Simulation summary

crystal, symmetry, case, functional, remark, result, measured
cubic perovskite O3RbTa, -, -, DFT-HSE06, -, electron band mass 0.41 m₀, -
CaVCrB6, Imm2, -1.6% biaxial strain in the (001) plane, DFT-PBEsol, -, volume 9 Å^3/atom, -
CMgN2, R-3m, -1.5% biaxial strain in the (11-20) plane, SCAN+rVV10, -, directionally averaged hole effective mass (harmonic mean) 1.180 m₀, -
ordered Sr0.5Ca0.5N2, C2, -, DFT-r2SCAN, -, volume 14 Å^3/atom, -
strontium nickel oxide (SrNiO3), P6_3mc, -, DFT-PBEsol, -, ΔHf -1.8 eV atom⁻¹, -
F6KSb, Fm-3m, -, SevenNet-0 (machine-learned potential), -, volume 24 Å^3/atom, -
intermetallic Ti3Pd5, P4/mmm, -1.2% uniaxial strain along [100], SOGGA, -, electronic DOS in a window of about ±0.2 eV centered on the Fermi energy 0.668 states/eV per atom; strain energy 0.342 meV/atom; uniaxial normal stress (compression negative) -0.481 GPa, -
intermetallic Zr2Sn, P6_3/mmc, -, DFT-r2SCAN, -, electronic DOS in a window of about ±0.2 eV centered on the Fermi energy 0.345 states/eV per atom, -
calcium cadmium niobium oxide (CaCdNb4O12), C2/m, -1.5% uniaxial strain along [010], PET-OMAD-S (machine-learned potential), -, volume 13 Å^3/atom, -
filled beta-cristobalite-type CsN2Ta, -, -, DFT-HSE06, -, volume 22 Å^3/atom, -
InAlCl6, C2, -, r2SCAN+rVV10, -, E_onset (α = 10 μm⁻¹) 4.753 eV; optical reflectivity at a wavelength of 589 nm 9.542 %; n(589 nm) 1.894; extinction coefficient at 589 nm 0.000; n(193 nm) 2.111; extinction coefficient at 193 nm 0.324, -
intermetallic CoCd2, Fddd, -, DFT-PBEsol, -, electronic DOS in a window of about ±0.4 eV centered on the Fermi energy 0.722 states/eV per atom; spin polarisation near the Fermi level -44.00 %; largest single-site spin moment (m_max) 1.174 μ_B, -
hafnium platinum sulfide (HfPtS4), P2/m, -, HSEsol, -, calculated minimum direct energy gap 1.806 eV, -
BeNa2Se3SiTe, P1, -, DFT-PBEsol, -, ΔHf -0.7 eV atom⁻¹, -
Ba2Cu3Se2Te2, I4/mmm, -, DFT-PBEsol, -, volume 26 Å^3/atom, -
C2H18ZnN2O12S2, P-1, at 1 GPa, G0W0+BSE, -, Eb (lowest direct exciton) 1.490 eV; refractive index n at 589 nm with electron-hole interaction 1.589, -
intermetallic Nb5Zn, P4/mmm, on the lattice of Zr5Zn, DFT (LDA), "doubtful: a control may not isolate what it is meant to, or may not be quite as described", electronic DOS in a window of about ±0.2 eV centered on the Fermi energy 1.477 states/eV per atom, -
C5N4, R3c, -, rev-vdW-DF2, -, stiffness matrix element C33 30.56 GPa; stiffness matrix element C44 7.08 GPa; polycrystalline Poisson's ratio ν (Hill average) 0.150, -
BaAs3, P21/c, on the lattice of BaP3, DFT-HSE06, -, calculated electronic band gap 1.3 eV, -
intermetallic WRhCoCu, F-43m, -, MACE-MPA-0 (machine-learned potential), -, volume 13 Å^3/atom, -
ordered Hf1.5Ti0.5Pt3, Amm2, "+1% biaxial strain in the (001) plane, other dimensions held", DFT-r2SCAN, -, electronic DOS in a window of about ±0.2 eV centered on the Fermi energy 0.476 states/eV per atom; strain energy 4.732 meV/atom; mean in-plane stress σ∥ (positive = tensile) 4.472 GPa, -
intermetallic NbV3, P4/nmm, -, AM05, -, volume 14 Å^3/atom, -
Ba2O8Si3, C2/m, on the lattice of Sr2Si3O8, HSE06+BSE, -, refractive index n at 589 nm with electron-hole interaction 1.925, "unstrained Ba2O8Si3 (P21/c): refractive index 1.617 (powder, at 656 nm, least principal value, immersion)"
intermetallic Gd2Pd6In, P-3m1, +1.5% uniaxial strain along [0001], DFT-r2SCAN, doubtful, electronic DOS in a window of about ±0.2 eV centered on the Fermi energy 0.355 states/eV per atom, -